Simulation summary

Calculations on B4As3P (P-43m) with GFN1-xTB (tight binding) yield a calculated energy gap of 1.4 eV. With r2SCAN+D3(BJ)-ATM, we obtain for the Ba4N2HBr (11-20) surface (R-3m, No. 166) (10.0 Å film) a calculated energy gap of 1.2 eV. Calculations on the Cd4ZnO5 (11-20) surface (R3m, No. 160) (7.0 Å film) with GAM yield a calculated energy gap of 0.9 eV. In the lab, Cd0.8Zn0.2O (alloy, Fm-3m) shows an optical gap of 2.52 eV (film, Optical gap). With HISS, we obtain for the Nb8Ge (010) surface (Fmmm, No. 69) (9.7 Å film) a calculated energy gap of 0.0 eV. With HISS, we obtain for the La2GaN3 (001) surface (C2/c, No. 15) (11.9 Å film) a calculated energy gap of 3.0 eV. Calculations on the half-Heusler NbCoGe (110) surface (10.0 Å film) with r2SCAN+rVV10 (remark: doubtful: the gap is so narrow that the bands may be crossed or inverted) yield a calculated energy gap of 0.1 eV. Calculations on tetragonal chromium monoboride (I41/amd, No. 141) with HISS yield a calculated energy gap of 0.0 eV. As measured, CrB (orthorhombic, Bf type, Cmcm) has a band gap of 0 eV (metallic, no gap). Calculations on the (010) surface of In2GaP2Sb (Imm2) (12.5 Å film) with hybrid DFT (HSE06) yield a calculated energy gap of 1.4 eV. Calculations on TiNb2Si5Ge (C2, No. 5) with DFT (PBEsol) yield a calculated energy gap of 0.0 eV. Calculations on MgPd3P (P21/m) with HSE12s yield a calculated energy gap of 0.0 eV. Calculations on CsPbBiCl6 (P312, No. 149) with PBEsol+D3(BJ) yield a calculated energy gap of 3.4 eV. Calculations on a (100) thin film of Ba3Al2GeSi (about 11 Å thick (on the ordered crystal's own axes), with Zn for the outermost Al) with hybrid DFT (HSE06) yield a calculated energy gap of 0.0 eV. Calculations on the (010) surface of Au4CuGa (Cmmm) (10.9 Å film) with HISS+SOC yield a calculated energy gap of 0.0 eV. With hybrid DFT (HSE06), we obtain for the CaCuAs (110) surface (I41md, No. 109) (7.2 Å film) a calculated energy gap of 0.9 eV. Calculations on the Ba7Sb4O (001) surface (C2/m, No. 12) (9.7 Å film) with HISS+SOC yield a calculated energy gap of 1.7 eV. Calculations on the (11-20) surface of RbGeO6I (P312) (7.6 Å film) with DFT (r2SCAN) yield a calculated energy gap of 1.4 eV.